First-principles data

* 3R-MoSe2 (R3m), -3% biaxial strain in the (0001) plane: GFN1-xTB (tight binding) (remark: doubtful: it relaxed to a cell whose proportions differ from the given one's by over 8%) lowest optical phonon frequency at Γ (imaginary shown as negative) 136.8 1/cm
* PbSiCSn (P3m1): GGA-PBE DOS(EF) 0.322 states/eV per atom
* hexagonal aluminum nitride (AlN) (P63/mmc, no. 194), +1.5% uniaxial strain along [11-20]: GGA-PBE V/N 9 A^3/atom; vs measured: unstrained AlN (P63mc): volume 10.43 Å³/atom (diffraction)
* tetragonal Ba2GaTaO6 (P4/mmm, no. 123), +2.4% biaxial strain in the (100) plane: GGA-PBE strain energy 12.35 meV/atom, average in-plane stress (tensile positive) 5.710 GPa
* trigonal BaNa2S2 (P-3m1, no. 164): GGA-PBE compression modulus 34 GPa
* rhombohedral antimony trisulfide (Sb2S3) (R-3m, no. 166), +0.75% biaxial strain in the (0001) plane: LDA V/N 23 A^3/atom; vs measured: unstrained Sb2S3 (Pnma): volume 24.36 Å³/atom (diffraction)
* trigonal calcium hafnium sulfide (CaHfS3) (P3m1, no. 156): PET-MAD-S 1.6 (machine-learned potential) (remark: doubtful: it relaxed to a cell whose proportions differ from the given one's by over 8%) E_f -1.8 eV/atom
* tetragonal Ca2TiCrO6 (P4/mmm, no. 123): PW91 (remark: doubtful: it includes the strain energy of another functional's geometry) E_f -2.8 eV/atom
* trigonal platinum disulfide (PtS2) (P-3m1, no. 164): optB88-vdW compression modulus 54 GPa
* trigonal InAlN2 (P3m1, no. 156), at 6 GPa: PET-OMat-S (machine-learned potential) (remark: without LO-TO splitting) highest phonon wavenumber at q = 0 (without LO–TO splitting) 731 1/cm
* orthorhombic Zn3STe2 (C222, no. 21), -2.4% biaxial strain in the (001) plane: MACE-MPA-0 (machine-learned potential) strain energy 5.701 meV/atom, average in-plane stress (tensile positive) -1.455 GPa
* orthorhombic AgBiO2 (Pmc21, no. 26), +1% biaxial strain in the (001) plane: GGA-PBE longest Ag bond length in the first coordination shell 2.598 Å
* Ga3InO6 (Cm), at 4 GPa: optB88-vdW electron effective mass m* 0.20 m₀
* monoclinic ZrTi3O8 (P2, no. 3), +0.8% uniaxial strain along [001]: SCAN orientationally averaged effective hole mass (harmonic average) 2.178 m₀
* Sr3Zr2RuO9 (P4/mmm): MACE-MPA-0 (machine-learned potential) VRH shear modulus G 78.55 GPa, VRH Young's modulus 201.4 GPa, c11 289.2 GPa, c12 83.77 GPa, c13 83.57 GPa, c33 306.6 GPa
* rhombohedral Li2GeMoO6 (R-3, no. 148): GGA-PBEsol calculated band gap 2.4 eV
* monoclinic SnSi5Ge6 (Cm, no. 8), +1% uniaxial strain along [010]: GGA-PBEsol longest Si bond length in the first coordination shell 2.445 Å, average Poisson strain -0.211 %
* cubic Ba2ZrTiO6 (Fm-3m, no. 225): r²SCAN electron effective mass m* 0.66 m₀
* orthorhombic Hf3SnO8 (Amm2, no. 38): GGA-PBEsol electron effective mass m* 0.52 m₀
* monoclinic WMo2SnTe8 (Pm, no. 6), at 4 GPa: r²SCAN density of states within about 0.4 eV of the Fermi energy 0.440 states/eV per atom
* hexagonal Fe6GaSn (P-6m2, no. 187), at 2.5 GPa: GGA-PBE V/N 13 A^3/atom
* wurtzite silicon carbide, started as wurtzite: GGA-PBE E_f -0.3 eV/atom; vs measured: SiC (β, cubic, F-43m): formation enthalpy -65.3 kJ/mol (298 K)
* rock-salt terbium nitride: r²SCAN calculated band gap 0.0 eV
* Nd2CuO4-type La2PdO4, at 6 GPa: r²SCAN unit-cell edge length a 4.026 Å, c lattice constant 12.30 Å, density 7.468 g/cm³, nearest-neighbor distance averaged over all atoms 2.212 Å, shortest bond length from La to its first coordination sphere 2.361 Å, longest La bond length in the first coordination shell 2.361 Å; vs measured: La2PdO4 (I4/mmm) at ambient pressure: a = 4.055, c = 12.62 Å (diffraction), density 7.177 g/cm³ (powder, X-ray)